intermetallic Sc$_2$Rh$_4$ZnSn(10-10) surface in R-3m (5.1 Å film) was studied in vdW-DF (remark: doubtful: it includes the strain energy of another functional's geometry), where its surface energy σ equals 1.70 J/m².
Sb substituting for S (site 2 of 3) in Cu3PS4 in Pmn21 (3.12% Sb) was studied in DFT-PBEsol (remark: doubtful), where its net magnetic moment of the simulation cell (spin only) equals 0.247 μB and its largest atomic spin magnetic moment equals 0.034 μB.
In experiments on Ba2LaO6Ru (P-1), the ordered moment is 1.96 μB (powder, for Ru, neutron diffraction). Ba2LaO6Ru in P-1, triclinic was studied in EV93 (remark: not the ground state), where its largest atomic spin magnetic moment equals 2.043 μB.
Within DFT-PBEsol, a neutral Zn vacancy ($\mathrm{V_{Zn}}$) (14-fold site) in intermetallic Au$_3$AgZn$_4$ in R-3m (32-atom cell) is found to have a DOS within ~0.4 eV of E$_F$ of 0.247 states/eV per atom.
Within MS1, intermetallic Nb$_4$RuRhAl$_6$ in P-3m1 is found to have a calculated electronic band gap of 0.00 eV.
Within mBEEF, the (001) surface of HfAuIn in Cmcm (8.4 Å film) (remark: doubtful: it includes the strain energy of another functional's geometry) is found to have a surface energy σ of 1.24 J/m².
Within hybrid DFT (HSE06), the (11-20) surface of Hf2CSb in R-3m (10.1 Å film) is found to have an E$_{vac}$ − E$_F$ of 4.13 eV.
A Se atom occupying an In lattice site ($\mathrm{Se_{In}}$) in indium bismuthide (InBi) in P4/nmm (1 in 16) was studied in DFT-PBEsol, where its cell length a equals 4.929 angstrom, its length of lattice vector c equals 4.795 angstrom, its average distance from the dopant site to its 12 nearest neighbors equals 3.457 angstrom and its volumetric strain based on volume per atom equals -0.512 %.
Within DFT-PBEsol, the manganese nickel phosphide Mn$_3$NiP$_4$ in Pm is found to have a cell length a of 5.211 angstrom, a b-axis lattice constant of 2.961 angstrom, a length of lattice vector c of 5.802 angstrom, a volumetric mass density of 6.445 g/cm³, a nearest-neighbor distance averaged over all atoms of 2.231 angstrom and an average distance from Ni to its 6 nearest neighbors of 2.314 angstrom.
Within DFT-PBEsol, the (10-10) surface of Mg3Y3Zn2Al in P-62m (19.7 Å film) is found to have a DOS within ~0.2 eV of E$_F$ of 0.795 states/eV per atom.
Within PBEsol+DMFT, Al$_4$CuNiPtCo in I4mm is found to have a largest long-lived d-shell local moment in the paramagnetic state of 0.604 μB, a maximum instantaneous local moment of a d shell of 1.420 μB and a ratio of the quasiparticle effective mass to the band mass of 1.780.
The (100) surface of W3Mo in I4/mmm (6.7 Å film) was studied in DFT (r2SCAN), where its nearest-neighbor distance averaged over all atoms equals 2.678 angstrom, its z$_{max}$ − z$_{min}$ of the slab's atomic positions equals 4.351 angstrom and its minimum interatomic distance equals 2.665 angstrom.